Calculated properties

As2Te3 (diarsenic tritelluride) (Pnma) by PET-OMat-S+D3(BJ) (machine-learned potential) (remark: without LO-TO splitting) -> top optical phonon 205 cm⁻¹ [lab value: As2Te3 (alpha, monoclinic, C2/m): highest zone-centre phonon = 200 cm⁻¹ (powder, 300 K, Raman spectroscopy)]
C3Si7 (R3m) by DFT (PBEsol) (remark: without LO-TO splitting) -> top optical phonon 886 cm⁻¹
AlNbO4 (aluminum orthoniobate) (F-43m) by DFT (PBEsol) (remark: without LO-TO splitting) -> top optical phonon 1031 cm⁻¹
WPt2Ni (Pmmm) by EAM (force field) (remark: without LO-TO splitting) -> top optical phonon 196 cm⁻¹